Simulation summary

Experimentally, bulk CaCd2P2 (P-3m1) has a band gap of 1.58 eV (powder, photoluminescence). Calculations on the (11-20) surface plane of CaCd2P2 [P-3m1, #164] (8.6 Å thick layer) with PBE0@PBE yield a computed band gap of 1.98 eV.

Calculations on a two-dimensional crystal of ZnSn3O4 with GGA-PBE yield a computed band gap of 2.58 eV.

With GGA-PBEsol, we obtain for NaLiNb2O6 [R3, #146] a computed band gap of 3.19 eV.

Calculations on SnSiO4 [Pmn2_1, #31] with HSE06@PBE yield a computed band gap of 3.54 eV.